DFT results

Ge4 S1 Se2 Te1 [C2/m] by DFT-PBEsol → lowest zone-centre optic mode frequency (negative when imaginary) -98.65 cm-1
Mg-Ti-Ir-Tl compound MgTiIrTl [F-43m] by DFT (LDA) → bulk modulus B 154 GPa
BaScPt2Zn [I-4m2] by DFT (r2SCAN) → D_calc 9.507 g/cm3, avg. NN distance r_NN 2.815 Å, a-axis length 4.307 Å, unit-cell parameter c 12.01 Å, mean distance between the barium site and the 16 closest atoms 3.525 Å
CsGaSe2 (cesium gallium selenide) [C2/c], at 1.5 GPa by GLLB-SC → calculated lowest direct band-gap energy E_dir 4.447 eV
Nb1 S1 Se3 Sn1 [P3m1] by r2SCAN+D3(BJ) → D_calc 5.794 g/cm3, avg. NN distance r_NN 2.626 Å, a-axis length 3.565 Å, unit-cell parameter c 12.51 Å, mean distance between the tin site and the 6 closest atoms 2.698 Å
HgMg3S3Se [R3m] by DFT-PBEsol → directional harmonic mean hole mass ⟨1/m_h*⟩⁻¹ 0.380 m0, modulus of rigidity (Hill average) 16.54 GPa, aggregate Young's modulus Y (VRH) 45.12 GPa, C11 83.98 GPa, C12 45.28 GPa
BeCdSe2 (beryllium cadmium selenide) [Cm], -2.25% biaxial strain in the (010) plane by PET-OMat-S (machine-learned potential) → E_strain 8.236 meV atom⁻¹, average of the two in-plane principal stresses (tension taken as positive) -2.593 GPa
Br3 Cl3 Cs2 Ga2 [P1] by DFT (LDA) (remark: doubtful: it includes the strain energy of another functional's geometry) → formation energy per atom -1.57 eV per atom
Ag1 O4 P1 Zn1 [I-4] by DFT (r2SCAN) (remark: doubtful) → directional harmonic mean hole mass ⟨1/m_h*⟩⁻¹ 4.244 m0
CaLuGaSi (calcium lutetium gallium silicide) [Amm2] by DFT-PBEsol → formation energy per atom -0.60 eV per atom
LaRh2PtB [P4/mmm] by DFT-PBEsol → C33 337.2 GPa, C44 34.12 GPa, Poisson's ratio from the Hill-averaged bulk and shear moduli 0.360, polycrystalline longitudinal sound velocity 4.727 km/s, isotropic aggregate V_S 2.211 km/s, Debye temperature derived from elastic moduli 297.2 K
O2 S1 Sc2 [P-3m1], -4.5% uniaxial strain along [0001] by LAK → volume 13.7 Å3/atom [expt.: unstrained O2 S1 Sc2 (P63/mmc): volume = 13.43 Å³/atom (diffraction)]